| crystal | symmetry | case | experiment | theory | remark | result |
|---|---|---|---|---|---|---|
| ZnAlSbTe | R3m | uniaxial strain ∥ [1-100]: -1% | - | PBEsol | - | energy relative to the unstrained cell 0.633 meV/atom; uniaxial stress, positive in tension -0.707 GPa |
| Hf2N2S | Immm | - | - | LC-ωPBE | - | computed band gap 8.28 eV |
| LiNbO3-type ZnTiO3 | - | +3% biaxial strain in (0001), no Poisson relaxation | - | r2SCAN | - | lowest optical phonon at the zone centre (negative if imaginary) 109.8 cm⁻¹; mean electronic relative permittivity 5.439; long-wavelength refractive index (mean over directions) 2.332; birefringence (extraordinary less ordinary index) -0.218 |
| DyVO4 | I4_1/amd | - | ordered moment 9 μB (for Dy, 1.85 K) | r2SCAN | - | largest spin moment on one atom 4.919 μB |
| SiC | P3m1 | +3% uniaxial strain along [11-20] | unstrained SiC (3-layer polytype, F-43m): highest zone-centre phonon 795 cm⁻¹ (Raman) | PBEsol | without LO-TO splitting | top optical phonon 912 cm⁻¹ |
| L12 MnNi3 | - | uniaxial strain ∥ [001]: -2% | unstrained MnNi3 (Pm-3m): volume 11.60 Å³/atom (diffraction) | r2SCAN | - | volume 11.1 Å³ per atom |
| Sr2SeBr2 | C2/m | - | - | r2SCAN+rVV10 | - | computed band gap 3.83 eV |
| TiSiO4 | Pnc2 | - | - | PBEsol | - | bulk modulus 263 GPa |
| Zn2SiGeSb4 | I-4 | - | - | HISS | doubtful | mean electron mass 0.16 electron masses |
| CaVZnF6 | P312 | - | - | ωB97X | - | largest spin moment on one atom 2.698 μB |
| Be6TeO5 | P31m | - | - | PET-OMAD-S (machine-learned potential) | - | volume 9.0 Å³ per atom |
| Mg2Ge | P-62m | - | - | PBEsol | - | resistivity at 300 K 40.3 μΩ cm |
| PdPtSb2 | P-3m1 | - | - | PBEsol | - | energy of formation -0.44 eV per atom |
| CaZn2Si2 | I4/mmm | - | - | HSE06 | - | volume 18.3 Å³ per atom |
| Hf2TiTe6 | P-3m1 | - | - | r2SCAN+D3(BJ) | without LO-TO splitting | top optical phonon 254 cm⁻¹ |
| Ni4InSb | C2/m | - | - | r2SCAN | - | energy of formation 0.01 eV per atom |
| rhombohedral ScCuO2 | - | +1.5% biaxial strain parallel to (11-20) | unstrained ScCuO2 (R-3m): volume 12.75 Å³/atom (diffraction) | rigid-ion Morse (force field) | - | volume 13.0 Å³ per atom |
| cubic SrTiO3 | - | - | electronic permittivity 5.1 (cubic perovskite, single crystal, ellipsometry), refractive index 2.49; SrTiO3 (phase not stated): size of the birefringence 0.0024 (single crystal, fully 18O-substituted, approximate low-temperature maximum, under 1.40 kV/cm along [110], rotating analyzer) | r2SCAN | - | mean electronic relative permittivity 5.637; long-wavelength refractive index (mean over directions) 2.374; birefringence (extraordinary less ordinary index) 0.000 |
| ZrRhNiGa | F-43m | - | - | HSE06 | - | energy of formation -0.78 eV per atom |
| Ti2Ru3AgAl2 | I-4m2 | - | - | PBEsol | - | resistivity at 300 K 29.2 μΩ cm |
| GaAlB3N5 | R3m | +1.5% biaxial strain parallel to (0001) | - | PBEsol | - | volume 8.0 Å³ per atom |
| Ba2Ga3Si | P6/mmm | - | - | PET-OMat-S (machine-learned potential) | - | shear modulus (Hill average) 30.81 GPa; Young's modulus (Hill average) 73.06 GPa; highest zone-centre vibration of the computed cell 287.8 cm⁻¹; energy of mixing from BaSi2 and BaGa2 in the P-3m1 structure -35.05 meV/atom; Poisson's ratio (Hill average) 0.186; longitudinal speed of sound in a polycrystal 3.999 km/s |
| CuSbTe | C2/c | - | - | PBEsol+D3(BJ) | - | computed band gap 0.00 eV |
| SiF4 | I-43m | - | volume 15.83 Å³/atom (diffraction) | r2SCAN+D3(BJ) | doubtful: two programs disagree under rVV10 | volume 14.8 Å³ per atom |
| NaScSe2 | R-3m | - | - | r2SCAN | - | mean lattice thermal conductivity at 300 K 5.323 W/(m K); lattice thermal conductivity across the c axis at 300 K 6.662 W/(m K); lattice thermal conductivity along the c axis at 300 K 2.646 W/(m K); mean lattice thermal conductivity at 300 K with a single isotope of each element 5.462 W/(m K) |
| open-framework Si (Si24) | - | uniaxial strain ∥ [010]: -0.8% | unstrained Si (Fd-3m): volume 20.02 Å³/atom (diffraction) | HSE06 | - | volume 21.5 Å³ per atom |
| B4PAsSb2 | R3m | uniaxial strain ∥ [11-20]: -1% | - | HSE06 | - | volume 15.1 Å³ per atom |
| V4GaGe | P4/mmm | +1% biaxial strain in the (001) plane | - | PBEsol | - | volume 13.5 Å³ per atom |
| Cr2Pt3 | I4/mmm | - | - | r2SCAN | doubtful: it relaxed to a cell whose proportions differ from the given one's by over 8%; without LO-TO splitting | top optical phonon 254 cm⁻¹ |
| tetragonal SiS2 | I-42d | +0.8% biaxial strain parallel to (110) | - | LDA | - | energy relative to the unstrained cell 0.572 meV/atom; mean in-plane stress, positive in tension 0.545 GPa |
| Sr2ZnMoO6 | I4/m | - | band gap 2.7 eV (powder, diffuse reflectance) | WC | - | computed band gap 2.33 eV |
| MgCuZn2 | Cmmm | - | - | BEEF-vdW | - | energy of formation -0.07 eV per atom |